Calculated properties

| Compound | Space group | Method | Volume [Å³ per atom] | experiment |
|---|---|---|---|---|
| tetragonal As4CuKZn | I-4m2 | r²SCAN+rVV10 | 23.3 | - |
| Tl3Bi2Se5 | C2/m | r²SCAN+rVV10 | 28.7 | - |
| double perovskite Ba2ScTaO6 | Fm-3m | DFT-PBE | 14.2 | - |
| tetragonal MnPZn | P4/nmm | r²SCAN+rVV10 | 14.0 | - |
| tetragonal Be4Ni4Tm | I4/mmm | DFT-PBE | 11.3 | - |
| Al2PbAs2Se | R3m | DFT-r2SCAN | 25.2 | - |
| hexagonal La5NiPb3 | P63/mcm | DFT-r2SCAN | 32.2 | - |
| monoclinic Ni2P7Si7 | C2 | DFT-PBE | 18.0 | - |
| monoclinic AgP2S6V | P2/c | r²SCAN+rVV10 | 20.5 | volume = 20.47 Å³/atom (diffraction) |
| BaThAs2 | R-3m | r²SCAN+rVV10 | 31.6 | - |
| Li2Si2O5 | Ccc2 | DFT-PBEsol | 11.4 | volume = 11.23 Å³/atom (293 K, diffraction) |
| orthorhombic KNi2O4 | Pmmn | r²SCAN+rVV10 | 12.3 | - |